HISS gives triclinic BaB2ZrS3O3 in P1 a calculated smallest direct gap of 4.041 eV.

r2SCANh gives tetragonal CuSc3As2Te2 in P-4m2 a calculated smallest direct gap of 1.658 eV.

PET-OMat-S (machine-learned potential) gives Pt7Zn in Fm-3m a bulk modulus B0 of 214 GPa.

In the lab, Li2O (cubic, Fm-3m) shows a refractive index of 1.644 (at 589 nm, 298 K). HSE06+BSE predicts that tetragonal Li2O in P4_2/mnm has a lowest direct exciton binding energy of 0.688 eV, a lowest bright exciton energy of 4.507 eV and a refractive index at λ = 589 nm from the Bethe–Salpeter equation of 1.872.

r²SCAN gives orthorhombic B2S3 in Cmc2_1 a lowest ω_opt(Γ) (< 0 if imaginary) of 161.5 cm⁻¹, an average high-frequency dielectric constant of 6.694 and an isotropically averaged refractive index n(λ → ∞) of 2.587.

HSEsol predicts that tetragonal HfNbInAl in P4mm (remark: without LO-TO splitting) has a top zone-centre optical mode of 335 cm⁻¹.

HISS predicts that TaV3Si2C2 in P3m1 has a cell volume per atom of 11.5 Å³ per atom.

r²SCAN predicts that tetragonal TiRuNi2 in P4/mmm has a heat of formation of -0.37 eV/atom.

rVV10 predicts that rhombohedral In2S2Se in R-3m has a heat of formation of -0.57 eV/atom.

r²SCAN predicts that pyrochlore Lu2Ti2O7 (uniaxial strain ε = -1% along [001]) has a strain energy per atom of 1.131 meV per atom and a longitudinal stress in uniaxial tension (+) or compression (−) of -3.187 GPa.

HISS+SOC gives SrCa4CdTe6 in C2/m (remark: without LO-TO splitting) a top zone-centre optical mode of 206 cm⁻¹.

r²SCAN gives hexagonal SrCu3Si2 in P6/mmm a room-temperature resistivity of 18.6 μΩ-cm.

HSE predicts that CaGaAlS4 in P4/nbm (on the lattice of SrGaAlS4) has a lowest ω_opt(Γ) (< 0 if imaginary) of 52.72 cm⁻¹.

vdW-DF gives tetragonal Cs2Ca2AsBi in P4mm a heat of formation of -0.99 eV/atom.

GGA-PBEsol gives SrYAgSe3 in Cmcm a lowest ω_opt(Γ) (< 0 if imaginary) of 40.11 cm⁻¹, an average high-frequency dielectric constant of 7.824 and an isotropically averaged refractive index n(λ → ∞) of 2.797.

r²SCAN predicts that monoclinic ZnN6 in C2 (+3% strain along the [100] axis, no transverse cell relaxation) has a calculated VBM–CBM gap of 3.96 eV.

In the lab, Mo3Ga (Pm-3n) shows a volume of 15.05 Å³/atom (2 K, diffraction). TM predicts that A15 Mo3Ga in Pm-3n has a cell volume per atom of 15.0 Å³ per atom.

GGA-PBEsol predicts that tetragonal La2MgO2 in I4/mmm has a cell volume per atom of 23.4 Å³ per atom.

r²SCAN predicts that tetragonal InO in I4/mmm (at 2 GPa) has a cell volume per atom of 17.9 Å³ per atom.

r²SCAN gives NbTi4Mo in P3m1 a ρ_calc of 6.299 g/cm³, an average distance from each atom to its closest neighbor of 2.718 Å, a length of lattice vector a of 4.504 Å, a cell parameter along the c axis of 5.707 Å and an average distance from the Ti site to its 8 nearest neighbors of 2.807 Å.

r²SCAN predicts that NaRa2O6Br in Fm-3m (-0.5% biaxial strain in the (001) plane) has a calculated smallest direct gap of 1.343 eV.

MACE-MPA-0 (machine-learned potential) gives monoclinic Hg3STe2 in C2 a Hill shear modulus of 8.54 GPa, a Young's modulus E in the Hill approximation of 21.69 GPa, a VRH Poisson's ratio of 0.271, a longitudinal wave velocity of the polycrystalline aggregate of 1.886 km s⁻¹, a S-wave velocity of the polycrystalline material of 1.058 km s⁻¹ and a Debye temperature (elastic) of 110.1 K.

Measurements on unstrained KTaO3 (Pm-3m) find a smallest direct gap of 4.15 eV (295 K, spectroscopic ellipsometry). DD-r2SCANH predicts that cubic perovskite KTaO3 (biaxial ε∥ = +0.75%, (110) plane) has a calculated smallest direct gap of 4.574 eV.

DD-PBE0 gives rhombohedral Cs2Na2HgSb2 in R-3m a calculated VBM–CBM gap of 1.64 eV.